Simulation summary

BaMn2F6 [P-31m] was studied in PET-OMat-S (machine-learned potential), where its bulk modulus B equals 53 GPa.
Within PET-OMat-S (machine-learned potential), CrPt4AuP [P4/mmm] is found to have a bulk modulus B of 173 GPa.
TaIrGe [P-42m] was studied in PBEsol, where its bulk modulus B equals 198 GPa.
Within PBEsol, K2H2Te [C2/c] is found to have a bulk modulus B of 14 GPa.
CdBe4S2Se3 [I-4m2] was studied in r²SCAN, where its bulk modulus B equals 79 GPa.
Within PBEsol, In2STe2 [Imm2] is found to have a bulk modulus B of 22 GPa.
Within HSE06, Sr3Lu2O5Te [P4/mmm] is found to have a bulk modulus B of 97 GPa.
Within PET-OMat-S+D3(BJ) (machine-learned potential), Cu2CdSiTe4 [Aem2] is found to have a bulk modulus B of 54 GPa.
Ir2Pt3 [R-3m] was studied in PET-OMat-S (machine-learned potential), where its bulk modulus B equals 267 GPa.
Within PET-OMAD-S (machine-learned potential), Cd4SnSe2Te3 [R3m] is found to have a bulk modulus B of 55 GPa.
Within r²SCAN, Ta2Re4Mo [C2/m] is found to have a bulk modulus B of 313 GPa.
SrCaTiO4 [Cmcm] (in the unit cell of SrCaGeO4) was studied in r²SCAN, where its bulk modulus B equals 185 GPa.
Within MACE-MPA-0 (machine-learned potential), Li5AgCu [Imm2] is found to have a bulk modulus B of 26 GPa.
YHfSb [P4/nmm] was studied in PBEsol, where its bulk modulus B equals 94 GPa.
Within PET-OMat-S (machine-learned potential), Ag3Sn2Sb [P4/mmm] is found to have a bulk modulus B of 59 GPa.
Within SevenNet-0 (machine-learned potential), B2 TiCo is found to have a bulk modulus B of 170 GPa. As measured, it has a bulk modulus of 154 GPa.
Ag2MgSnSTe3 [Cc] was studied in r²SCAN, where its bulk modulus B equals 41 GPa.
Zn2Al2N2SO [Pm] (in the unit cell of Zn2Ga2N2SO) was studied in SevenNet-l3i5 (machine-learned potential), where its bulk modulus B equals 81 GPa.
Within MACE-MPA-0 (machine-learned potential), Mg2AsBiO6 [R3] (in the unit cell of Mg2ScBiO6) is found to have a bulk modulus B of 121 GPa.
Within r²SCAN, Ca2ScPd4Ge3 [P-4m2] is found to have a bulk modulus B of 96 GPa.
Within PBEsol, Hf2Sn2C3O [R-3m] (15 GPa) is found to have a bulk modulus B of 246 GPa.
Mo2W5 [R-3m] (in the unit cell of Ta2W5) was studied in r²SCAN, where its bulk modulus B equals 265 GPa.
Ni3AuO [Pm-3m] was studied in PBEsol, where its bulk modulus B equals 210 GPa.
Within SevenNet-0 (machine-learned potential), PbHgTe2 [C2/m] is found to have a bulk modulus B of 23 GPa.
Within r²SCAN, Ba5AgZn4 [P4/mmm] is found to have a bulk modulus B of 23 GPa.
Within PET-OMat-S (machine-learned potential), Pb2Sn2HgS5 [Cm] is found to have a bulk modulus B of 33 GPa.
Co5Pd2 [C2/m] was studied in SevenNet-0 (machine-learned potential), where its bulk modulus B equals 164 GPa.
CoNi12Au3 [P4/mmm] (on the lattice of CoNi12Cu3) was studied in r²SCAN, where its bulk modulus B equals 336 GPa.
InGaMgSe4 [R3m] was studied in r²SCAN, where its bulk modulus B equals 40 GPa.
Ca2InSbO6 [R3] was studied in PBEsol, where its bulk modulus B equals 141 GPa.
MoFeCoGe [F-43m] was studied in r²SCAN, where its bulk modulus B equals 230 GPa.
Co3PdTe8 [C2/m] was studied in PET-OMat-S (machine-learned potential), where its bulk modulus B equals 42 GPa.